Computed values

We ran vdW-DF-C09 on sulfur-site bromine (next to 3 V) in hexagonal S4 V1 W1 (space group P-6m2) (25% Br) and found that its net spin moment of the cell is 0.000 μB and its largest spin moment on one atom is 0.000 μB.

We ran HSEsol on tetragonal Pb4 S4 Se1 Sn1 (100) (space group I4mm) (4.3 Å film) and found that its ionization energy is 5.29 eV.

When orthorhombic Ni1 Ru1 Si2 (space group Pmn2_1) is calculated with DFT-r2SCAN (remark: doubtful: the gap is so narrow that the bands may be crossed or inverted), the computed band gap is 0.07 eV.

Experimentally, Mo0.5W0.5Se2 (monolayer, P63/mmc) has an optical gap of 1.57 eV (monolayer, 300 K, photoluminescence). When an ultrathin sheet of monoclinic Mo1 Se4 W1 (space group Pm) (1 layer) is calculated with HSE06@PBE, the computed band gap is 2.04 eV.

We ran DFT-PBEsol on tin-site cadmium in rhombohedral Au1 Cu1 Ni4 Sn2 (space group R-3m) (1 in 8) and found that its density of states within about 0.4 eV of the Fermi level is 0.569 states/eV per atom.

We ran DFT-PBE on osmium-site ruthenium in rhombohedral Ag1 Os1 S3 (space group R3c) (1 in 6) and found that its density of states within about 0.4 eV of the Fermi level is 0.714 states/eV per atom.

When rhombohedral Li2 Nb1 O6 Ta1 (space group R-3) is calculated with DFT-PBE, the computed band gap is 2.79 eV.

When silicon-site phosphorus (site 2 of 2) in orthorhombic C5 Si4 Ta1 (space group Imm2) (25% P) is calculated with DFT-PBEsol, the lattice constant a is 3.040 Å, the lattice constant b is 15.73 Å, the lattice constant c is 4.510 Å, the mean distance from the doped site to its 4 nearest neighbours is 1.817 Å and the change in volume per atom is -2.070 %.

When cubic Hg1 Na1 Sb4 Sc3 (space group P-43m) is calculated with DFT-PBE, the volume is 34.0 Å³ per atom.

When orthorhombic Ni1 Si2 Ti1 (100) (space group Pmn2_1) (3.8 Å film) is calculated with DFT-PBE, the work function is 4.52 eV.

When wurtzite AlAs (space group P6_3mc) is calculated with DFT-PBE (remark: doubtful), the lattice constant c is 6.642 Å.

We ran DFT (LDA) on alpha-cristobalite-like CO2 (100) (9.9 Å film) and found that its computed band gap is 4.34 eV.

When monoclinic Ni4 Pt3 (100) (space group C2/m) (5.3 Å film) is calculated with DFT-r2SCAN, the magnetic moment is 0.69 μB per atom.

When rhombohedral Al2 C1 S1 (11-20) (space group R3m) (3.5 Å film) is calculated with DFT-PBE, the surface energy is 0.67 J/m².

When a neutral tungsten interstitial in orthorhombic Mo2 Re1 S8 W1 (space group Pmm2) (24-atom cell, from the pure elements) is calculated with TPSS (remark: doubtful: it includes the strain energy of another functional's geometry), the formation energy is 3.99 eV.

We ran SevenNet-l3i5 (machine-learned potential) on Au substituting for Ir in IrCuAl2 (space group P63mc) (1 in 8) and found that its substitution energy is 0.96 eV.